When hexagonal Nb4AgAlC2 (P-6m2) is calculated with DFT (PBEsol), the reflectance at 589 nm is 47.06 %, the refractive index at 589 nm is 3.273, the extinction coefficient at 589 nm is 2.544, the refractive index at 193 nm is 2.104 and the extinction coefficient at 193 nm is 2.275. When tetragonal Sr2RuZnO6 (I4/m) is calculated with DFT (PBEsol), the net moment is 0.2 μB per atom. We ran rVV10 on tetragonal CO2 (P42/mnm) (P = 1 GPa) (remark: without LO-TO splitting) and found that its top optical phonon is 2307 cm⁻¹. When CO2 (alpha-CO2 (cubic), Pa-3) is measured, the highest zone-centre phonon is 2344 cm⁻¹ (film, 65 K, infrared transmission spectroscopy). We ran DFT (r2SCAN) on tetragonal Mg5PdIn2 (I4/mmm) ((001) in-plane biaxial strain of -0.5%) and found that its strain normal to the (001) plane is 0.594 %. We ran DFT (r2SCAN) on Hg3Se2Te (P31m) and found that its computed band gap is 0.0 eV. When orthorhombic Os4O5 (Cmcm) is calculated with DFT (PBEsol), the volume is 12 Å³ per atom. We ran PET-OMat-S (machine-learned potential) on tetragonal GaAl4As4Sb (I-4m2) and found that its bulk modulus is 61 GPa. We ran DFT (PBEsol) on YSc4N5 (R-3m) (-2% uniaxial strain along [1-100]) and found that its energy relative to the unstrained cell is 5.579 meV/atom and its uniaxial stress, positive in tension is -7.459 GPa.